Simulation summary

crystal & symmetry & system & method & remark & result & measured \\
\hline
beta-antimony telluride & C2/m & at a pressure of 4 GPa & LDA & - & volume 28 Å³ per atom & Sb2Te3 (R-3m) at ambient pressure: volume 31.24 Å³/atom (diffraction) \\
Mg4GeSiO8 & P3m1 & +2.25% biaxial strain in the (10-10) plane & PBEsol & doubtful & energy relative to the unstrained cell 8.014 meV/atom & - \\
Mg2LaTaO6 & C2/m & - & PBEsol & - & density 5.776 g/cm³; mean distance to the nearest neighbour 2.008 Å; lattice constant a 10.86 Å; lattice constant b 5.337 Å; lattice constant c 5.194 Å; β of the conventional cell 117.5 ° & - \\
orthorhombic ordered Si$_{0.5}$Ge$_{0.5}$ & Imm2 & - & PBE & - & elastic Debye temperature 394.4 K & - \\
rhombohedral Co$_{2}$Re$_{2}$O$_{7}$ & R$\bar{3}$m & - & PBE+U & - & largest spin moment on one atom 2.780 μB & - \\
GeSSe & - & free-standing 2D crystal, biaxial in-plane strain ε = +2% & PW91 & doubtful & electron affinity 6.1 eV & - \\
monoclinic indium monosulfide & C2/m & under biaxial strain of -1% in the (001) plane & r2SCAN+rVV10 & - & hole mass (harmonic mean over directions) 0.390 m_e; energy relative to the unstrained cell 1.127 meV/atom; mean in-plane stress, positive in tension -0.754 GPa & - \\
Mg6AuSb & Amm2 & - & PET-OMat-S (machine-learned potential) & - & shear modulus (Hill average) 14.81 GPa; Young's modulus (Hill average) 39.66 GPa; Poisson's ratio (Hill average) 0.339; longitudinal speed of sound in a polycrystal 3.738 km/s; transverse speed of sound in a polycrystal 1.844 km/s; elastic Debye temperature 219.5 K & - \\
monoclinic TaMo$_{3}$S$_{6}$Se$_{2}$ & Pm & - & PBE+D3(BJ) & doubtful & density of states within about 0.4 eV of the Fermi level 0.251 states/eV per atom & - \\
potarite (PdHg) & - & - & PET-OMat-S (machine-learned potential) & without LO-TO splitting & highest zone-center phonon frequency 148 cm⁻¹ & - \\
alpha-cesium tin iodide & - & uniaxial [111] strain of +2.4% & WC & - & theoretical band gap 0.2 eV & - \\
trigonal Ge$_{3}$C & P3m1 & - & RPBE+D3 & - & formation energy 0.6 eV per atom & - \\